Simulation summary

With HSE, we obtain for Ba$_3$SrNb$_2$O$_9$ [#164] (+2.4% biaxial strain in the (0001) plane, other dimensions held) a calculated band gap E$_g$ of 4.28 eV. Calculations on TiVB$_4$ [#191] with OFR2 yield a calculated band gap E$_g$ of 0.00 eV. Calculations on scandium orthoniobate [#15] with r2SCAN+D3(BJ)-ATM yield a calculated band gap E$_g$ of 3.80 eV. Experimentally, ScNbO4 (monoclinic wolframite-type, P2/c) has a band gap of 4.8 eV (powder, UV-vis diffuse reflectance). With GW (G0W0 from PBE), we obtain for ordered Zr$_{0.5}$Ti$_{0.5}$O$_2$ [#5] a calculated band gap E$_g$ of 4.30 eV. Experiment gives Zr0.5Ti0.5O2 (alloy, Pbcn) a band gap of 3.65 eV (diffuse reflectance at room temperature). With r2SCAN0, we obtain for ordered Mg$_{0.5}$Zn$_{0.5}$Se$_{0.25}$Te$_{0.75}$ [#115] (+2.25% shear strain between [100] and [001]) a calculated band gap E$_g$ of 3.52 eV. With HSE, we obtain for Sc$_2$HfNbGe$_2$ [#115] (on the lattice of Sc2TiNbGe2) a calculated band gap E$_g$ of 0.00 eV. With HSE, we obtain for La$_2$WN$_4$ [#70] a calculated band gap E$_g$ of 2.41 eV. With DD-PBE0, we obtain for ordered Sn$_{0.1}$Si$_{0.3}$Ge$_{0.6}$ [#8] (at 8 GPa) a calculated band gap E$_g$ of 0.57 eV.